Calculations on the (001) surface of tetragonal strontium molybdate(VI) (t_film = 12.2 Å) with GGA-PBE yield a mean distance to the nearest neighbour of 1.916 Å, a distance between the film's outermost nuclei of 11.02 Å and a shortest distance between two atoms of 1.764 Å. With GGA-PBE, we obtain for the (100) surface of orthorhombic NiCo2Si6 (Immm) (t_film = 7.6 Å) a mean distance to the nearest neighbour of 2.319 Å, a distance between the film's outermost nuclei of 5.878 Å and a shortest distance between two atoms of 2.289 Å. With GGA-PBE, we obtain for a neutral Nb vacancy in TiNbCo4 (F-43m) (24-atom cell) a mean outward shift of the defect site's first shell of neighbours of -0.042 Å and a largest shift of a host atom of 0.353 Å. With GGA-PBE, we obtain for neutral Se on the S site (site 2 of 3) in trigonal ordered Cd0.75Zn0.25S0.75Se0.25 (P3m1) (cell size N_atoms = 32) a mean outward shift of the defect site's first shell of neighbours of 0.078 Å and a largest shift of a host atom of 0.109 Å. Calculations on the (010) surface of orthorhombic AlGaInAs3 (Imm2) (t_film = 6.2 Å) with HSE06@PBE yield a calculated smallest direct gap of 1.453 eV. With LAK, we obtain for trigonal ordered HfSe0.25S1.75 (P3m1) (remark: doubtful: it includes the strain energy of another functional's geometry) a formation energy of -1.79 eV/atom. Calculations on an atomically thin sheet of tetragonal anhydrous lithium hydroxide (LiOH) (P4/nmm) (thickness of 2 layers) with r²SCAN+D4 yield an electron affinity of 0.62 eV. With GGA-PBE, we obtain for a (110) thin film of gallium(III) antimonide (GaSb) (thickness ≈ 9 Å, N substituted for the outermost Sb) a mean distance to the nearest neighbour of 2.216 Å, a height between the outermost atoms of 5.026 Å and a distance from a replaced site to the nearest atom of the rest of the film of 1.915 Å. Calculations on a neutral Te vacancy defect (3-fold site) in rhombohedral diantimony tritelluride (biaxially strained by +3% in the (0001) plane, supercell of 35 atoms, tellurium-rich) with r²SCAN+rVV10 (remark: doubtful: it includes the strain energy of another functional's geometry) yield a formation energy of 1.58 eV. With SevenNet-l3i5 (machine-learned potential), we obtain for SrCaMo2O8 (I-4) a volume of 14.5 Å³/atom. Calculations on the (001) surface of MgHf2O5 (Cmcm) (10.5 Å film) with PW91 yield an ionization potential of 5.50 eV. Calculations on a neutral Nb interstitial in tetragonal Nb2PbBaO6 (P4/mmm) (cell size N_atoms = 30) with GGA-PBE yield a density of states within about 0.4 eV of the Fermi level of 0.325 states/eV per atom. Calculations on the (11-20) surface of hexagonal cadmium monosulfide (CdS) (P63/mmc) (t_film = 11.5 Å) with r²SCAN+D3(BJ) yield an electron affinity of 4.61 eV. As measured, CdS (P63mc) has an electron affinity of 4.8 eV (single crystal, photoemission). Calculations on neutral Ga on the Sb site (site 6 of 6) in trigonal ordered Ga0.5Al0.5Sb (P3m1) (cell size N_atoms = 36) with DFT-LDA yield a calculated gap between filled and empty levels of 0.000 eV. Calculations on monoclinic ordered CdS0.25Te0.75 (Pm) with PET-OMAD-S (machine-learned potential) yield a volume of 31.6 Å³/atom. Calculations on a Sb-for-Te substitution in a sheet of ScTeI (x_Sb = 25%) with WC (remark: doubtful) yield a work function of 5.47 eV. With GGA-PBE, we obtain for the (100) surface of tetragonal ScLaSi (I4/mmm) (t_film = 4.3 Å) a surface energy of 1.00 J/m2. Calculations on the (100) surface of orthorhombic Ga2AsCl (Pmn21) (t_film = 7.9 Å) with revPBE+D3(BJ) (remark: doubtful: it includes the strain energy of another functional's geometry) yield a surface energy of 0.41 J/m2. Calculations on neutral S on the Zr site in a sheet of zirconium disulphide (ZrS2) (biaxial ε∥ = -0.75%, cell size 36 atoms, S-rich chemical potentials) with DFT-LDA (remark: doubtful: it includes the strain energy of another functional's geometry) yield a formation energy of 0.98 eV. Calculations on Al substituting for Ge (site 2 of 3) in W4Ge3Si5 (Amm2) (1 in 6) with GGA-PBEsol yield a substitution energy of -0.51 eV. Calculations on the (110) surface of ZnTe (F-43m) (4.3 Å film) with LDA+U (remark: doubtful: it includes the strain energy of another functional's geometry) yield a surface energy of 0.39 J/m2. As measured, it has a surface energy of 0.56 J/m² ((110) face, fracture energy, fracture experiments). With HSE06@PBE, we obtain for the (100) surface of HfGeO4 (I-4m2) (3.8 Å film) an electron affinity of 4.10 eV. With r²SCAN+D4, we obtain for a neutral Bi vacancy defect in tetragonal bismuth(III) oxybromide (P4/nmm) (cell size N_atoms = 24) a largest spin moment on one atom of 0.085 μB. With GGA-PBEsol, we obtain for tetragonal Ti2LaKO6 (I-42m) (remark: doubtful) an electron effective mass of 1.02 m_e.